Formula; Space group; System; Method; Remark; Result; experiment
rhombohedral Mg2SSe; R-3m, #166; -0.5% (0001) biaxial strain; PBEsol; without LO-TO splitting; highest phonon wavenumber at q = 0 (without LO–TO splitting) 348 cm⁻¹; -
tetragonal Cs2F4Sr; I4/mmm, #139; +0.5% (001) biaxial strain; HSE06; without LO-TO splitting; highest phonon wavenumber at q = 0 (without LO–TO splitting) 334 cm⁻¹; -
V2In2N; R-3m; -; r2SCAN; -; computed VBM–CBM gap 0.00 eV; -
Rh2Al3; P-3m1; -; HSE06; without LO-TO splitting; highest phonon wavenumber at q = 0 (without LO–TO splitting) 348 cm⁻¹; -
tetragonal Al3Cu2Ti; P4/mmm, #123; -; PBEsol; -; bulk resistivity at room temperature 19.6 μΩ·cm; -
orthorhombic Br2Cl2Li2Zn; Cmmm, #65; -; r2SCAN; doubtful; harmonic mean of the directional hole effective masses 0.869 mₑ; -
trigonal Pb2SSe2Zn; P-3m1, #164; -; TM; -; enthalpy of formation -0.49 eV/atom; -
tetragonal Al3Co4W; I4/mmm, #139; -; r2SCAN; -; lowest zone-centre optic mode frequency (negative when imaginary) 178.0 cm⁻¹; -
BiSCl; P3m1; -; RS-DDH+SOC; -; computed minimum direct band gap 1.913 eV; BiSCl (Pnma): band gap = 1.9 eV (powder)
hcp elemental ruthenium; P63/mmc, #194; -; LDA; -; lowest zone-centre optic mode frequency (negative when imaginary) 203.8 cm⁻¹; -
HgCd3S2Se2; R3m; -; r2SCAN; -; harmonic mean of the directional hole effective masses 0.189 mₑ; -
trigonal OSc2; P-3m1, #164; -; vdW-DF-cx; without LO-TO splitting; highest phonon wavenumber at q = 0 (without LO–TO splitting) 416 cm⁻¹; -